{"formula": "NbSiC2", "sg": "No. 156", "xc": "MACE-MPA-0 (machine-learned potential)", "average volume per atom [A^3/atom]": 12.3}
{"formula": "L12 FeNi3", "sg": "Pm-3m", "case": "+1.5% uniaxial strain along [001]", "xc": "optB88-vdW", "average volume per atom [A^3/atom]": 11.1, "expt.": "unstrained FeNi3 (Pm-3m): volume = 11.14 Å³/atom (diffraction)"}
{"formula": "ZnO", "sg": "F-43m", "xc": "DFT-LDA", "ΔEf [eV atom⁻¹]": -1.64, "expt.": "ZnO (P63mc): formation enthalpy = -349 kJ/mol, or -1.809 eV/atom (298 K)"}
{"formula": "inverse spinel Cd2SnO4", "sg": "Imma", "xc": "MACE-MPA-0 (machine-learned potential)", "average volume per atom [A^3/atom]": 14.6, "expt.": "Cd2SnO4 (Pbam): volume = 12.51 Å³/atom (diffraction)"}
{"formula": "PdP2", "sg": "No. 15", "case": "+1.5% equibiaxial strain in (001)", "xc": "DFT (PBEsol)", "longest Pd bond length in the first coordination shell [Å]": 2.348, "strain along the (001) plane normal [%]": -1.441}
{"formula": "VWC2", "sg": "No. 187", "xc": "DFT (PBEsol)", "a-axis lattice constant [Å]": 3.528, "c [Å]": 4.160, "calculated density [g/cm³]": 9.585, "avg. NN distance rNN [Å]": 2.037, "shortest V–neighbor distance in the first coordination shell [Å]": 2.037, "longest V bond length in the first coordination shell [Å]": 2.080}
{"formula": "FeCo2O4", "sg": "No. 227", "xc": "PET-OMat-S (machine-learned potential)", "average volume per atom [A^3/atom]": 10.0}
{"formula": "tetragonal Sr3Ru2O7", "case": "-1% axial strain in the [100] direction", "xc": "DFT (PBE)", "c [Å]": 20.50, "calculated density [g/cm³]": 5.984, "avg. NN distance rNN [Å]": 2.130, "shortest Sr–neighbor distance in the first coordination shell [Å]": 2.456, "longest Sr bond length in the first coordination shell [Å]": 2.809, "mean transverse strain ε_trans [%]": 0.197, "expt.": "unstrained Sr3Ru2O7 (Sr3Ti2O7 type, I4/mmm): a = 3.89, c = 20.552 Å"}
{"formula": "lonsdaleite Ge", "case": "-2.4% equibiaxial strain in (10-10)", "xc": "DFT-LDA", "remark": "doubtful: the k-mesh, or the interpolation on it, may be too coarse; without LO-TO splitting", "highest optical phonon frequency at Γ [cm⁻¹]": 305, "expt.": "unstrained Ge (4-layer polytype, P63/mmc): highest zone-centre phonon = 299 cm⁻¹ (powder, Raman)"}
{"formula": "GaAl5P6", "sg": "No. 8", "xc": "r2SCAN meta-GGA", "average volume per atom [A^3/atom]": 20.4}
{"formula": "ordered Ga0.5Al0.5P", "sg": "No. 115", "xc": "DFT (PBE)", "ΔEf [eV atom⁻¹]": -0.52}
{"formula": "ScAl3O6", "sg": "Cm", "xc": "PW91", "direction-averaged hole mass mh (harmonic mean) [mₑ]": 4.275}
{"formula": "demicheleite-(Cl) (BiSCl)", "sg": "No. 62", "case": "-4.5% axial strain in the [010] direction", "xc": "PBEsol+D3(BJ)", "electron effective mass [mₑ]": 0.67}
{"formula": "L12 Pt3Ga", "xc": "MACE-MPA-0 (machine-learned potential)", "average volume per atom [A^3/atom]": 15.3, "expt.": "Pt3Ga (P4/mbm): volume = 14.76 Å³/atom (diffraction)"}
{"formula": "HfZrTi2S8", "sg": "No. 89", "xc": "HSE06 hybrid DFT", "calculated E_gap [eV]": 0.97}
{"formula": "HgZnOSe", "sg": "No. 156", "xc": "DFT (PBEsol)", "average volume per atom [A^3/atom]": 18.8}
{"formula": "ordered YMg1.5Cd2.5", "sg": "No. 38", "xc": "DFT-LDA", "remark": "doubtful: it includes the strain energy of another functional's geometry", "ΔEf [eV atom⁻¹]": -0.10}
{"formula": "TiTa5Ru6", "sg": "No. 10", "case": "at 12 gigapascals", "xc": "r2SCAN meta-GGA", "a-axis lattice constant [Å]": 5.342, "unit-cell parameter b [Å]": 4.299, "c [Å]": 7.838, "calculated density [g/cm³]": 14.46, "avg. NN distance rNN [Å]": 2.607, "shortest Ta–neighbor distance in the first coordination shell [Å]": 2.592}
{"formula": "Ga2TeSe", "sg": "P3m1", "case": "+1.6% uniaxial strain along [11-20]", "xc": "PBE+D4", "remark": "doubtful: the gap is so narrow that the bands may be crossed or inverted", "calculated smallest direct gap [eV]": 0.141, "expt.": "GaTe0.5Se0.5 (alloy, monoclinic, C2/m): band gap = 1.8 eV (nanostructure, photoluminescence)"}
{"formula": "InAl3C3", "sg": "No. 187", "case": "-1.5% axial strain in the [1-100] direction", "xc": "DFT (PBE)", "average volume per atom [A^3/atom]": 13.7}
{"formula": "TiN", "sg": "No. 225", "case": "with the lattice vectors of HfN", "xc": "PET-OMAD-S (machine-learned potential)", "longitudinal wave velocity of the polycrystalline aggregate [km s⁻¹]": 7.359, "transverse sound velocity vt of the polycrystalline aggregate [km s⁻¹]": 4.542, "θD^el [K]": 663.4, "expt.": "unstrained TiN (B1, Fm-3m): Debye temperature = 636 K (calorimetric, computed per mole of metal atoms only, low-temperature specific heat)"}
{"formula": "Bi4NO4Br", "sg": "No. 12", "xc": "HSE06@PBE", "calculated smallest direct gap [eV]": 1.249}
{"formula": "Ga6NP2As3", "sg": "No. 156", "xc": "r2SCAN meta-GGA", "average volume per atom [A^3/atom]": 20.0}
{"formula": "AgGaSi", "sg": "No. 216", "xc": "DFT (PBE)", "a-axis lattice constant [Å]": 6.125, "calculated density [g/cm³]": 5.946, "avg. NN distance rNN [Å]": 2.652}
{"formula": "Cs2PtI6", "sg": "Fm-3m", "case": "+1.6% biaxial strain in the (111) plane", "xc": "DFT (PBEsol)", "calculated E_gap [eV]": 0.42, "expt.": "unstrained Cs2PtI6 (Fm-3m): band gap = 1.3 eV (powder, experimental gap)"}
{"formula": "Cd3Zn3S5Se", "sg": "No. 156", "xc": "DFT (PBE)", "remark": "doubtful: it includes the strain energy of another functional's geometry", "ΔEf [eV atom⁻¹]": -0.70}
{"formula": "LiNbO3-type MgSiO3", "case": "-2.4% axial strain in the [1-100] direction", "xc": "MACE-MPA-0 (machine-learned potential)", "remark": "without LO-TO splitting", "highest optical phonon frequency at Γ [cm⁻¹]": 836, "expt.": "unstrained MgSiO3 (R-3): highest zone-centre phonon = 802 cm⁻¹ (powder, 293 K, Raman spectroscopy)"}
{"formula": "ordered Ge0.125Si0.875", "sg": "No. 215", "xc": "GW (G0W0@PBE)", "calculated E_gap [eV]": 0.90}
{"formula": "ordered Ge0.5Si0.5O2", "sg": "No. 173", "case": "-2% equibiaxial strain in (0001)", "xc": "rigid-ion Morse (force field)", "remark": "doubtful", "E_strain [meV atom⁻¹]": 6.206, "average of the two in-plane principal stresses (tension taken as positive) [GPa]": -1.747}
{"formula": "In4AlAsSb4", "sg": "No. 166", "xc": "DFT-LDA", "average DOS within approximately ±0.2 eV of the Fermi level [states/eV per atom]": 0.584}
{"formula": "GaCl2", "sg": "No. 52", "xc": "DFT (PBEsol)", "remark": "without LO-TO splitting", "highest optical phonon frequency at Γ [cm⁻¹]": 374}
{"formula": "CdZnS2", "sg": "P3m1", "xc": "DFT (PBEsol)", "electron effective mass [mₑ]": 0.13}